crystal & symmetry & case & method & remark & result & lab value \\
\hline
B$_{2}$CLaNi$_{2}$ & I4/mmm & (100) slab, film thickness 5.7 Å & DFT (PBE) & - & E$_{surf}$ 1.70 J/m2 & - \\
orthorhombic tridymite (O$_{2}$Si) & C222$_{1}$ & (110) slab, film thickness 4.4 Å & HSE06@PBE & - & theoretical min. direct gap 7.366 eV & bulk O2Si (P42/mnm): optical gap 8.75 eV (single crystal, 290 K, optical absorption threshold) \\
MgSe$_{2}$Zn & P3m1 & (11$\bar{2}$0) slab, film thickness 6.2 Å & PBE0@PBE & - & ionization energy 7.04 eV & - \\
AlN$_{4}$Sc$_{3}$ & R$\bar{3}$m & (11$\bar{2}$0) slab, film thickness 7.7 Å & MACE-MPA-0 (machine-learned potential) & - & E$_{surf}$ 2.49 J/m2 & - \\
AsCu$_{3}$Se$_{4}$ & Fmm2 & - & DFT (r2SCAN) & - & atomic volume 21.4 A^3/atom & - \\
S$_{5}$SeSn$_{3}$ & R3 & sheet, 2L & PBE+D3(BJ) & doubtful & electron affinity χ 5.33 eV & - \\
BSi$_{2}$Ti$_{6}$ & P$\bar{6}$2m & neutral B on the Si site (B$_{Si}$), supercell size: 27 atoms, reference: pure elements & DFT (PBE) & - & formation enthalpy 1.62 eV & - \\
alpha-Sn & Fd-3m & (110) surface, 6.9 Å film, hydrogen-capped & DFT (PBEsol) & - & slab thickness between the outermost non-H nuclei 4.514 Å; closest contact distance among atoms other than hydrogen 2.804 Å & - \\